In experiments on ZrO2 (P42/nmc), the static permittivity is 26 (tetragonal, ceramic, 298 K, at 100 kHz).
Task: estimate the DFT (LDA) result for ZrO2 (space group P42/nmc).
Answer: static k value 40

Task: estimate the DFT-PBEsol result for Zn3SeTe2 (space group I-4m2) (remark: doubtful).
Answer: static k value 12

As measured, PbTiO3 (perovskite, P4mm) has a static permittivity of 200 (approximate value).
Task: estimate the DFT-PBE result for PbTiO3 (space group Amm2).
Answer: static k value 117

Experiment gives unstrained ZnS (F-43m) a static permittivity of 8.9 (300 K, oscillator fit to infrared reflectivity).
Q: What does DFT-PBEsol give for wurtzite zinc sulphide (space group P6_3mc) ((0001) plane strained biaxially by -0.8%)?
A: The static k value is 9.

Q: What does DFT-PBE give for Ga7P5As2 (space group R3m) (remark: doubtful)?
A: The static k value is 14.

Q: What does DFT-PBEsol give for HfSiC2 (space group P3m1) (remark: doubtful)?
A: The static k value is 19.

Experiment gives unstrained BaO2 (I4/mmm) a static permittivity of 10.7 (298 K, at 2 MHz).
Q: What does DFT-PBEsol give for CaC2-type barium peroxide ((100)-plane biaxial strain: +1.6%, cell clamped out of plane)?
A: The static k value is 19.

Q: What does DFT (LDA) give for zirconium germanate (ZrGeO4) (space group I-4m2) ((110)-plane biaxial strain: +4.5%, cell clamped out of plane)?
A: The static k value is 17.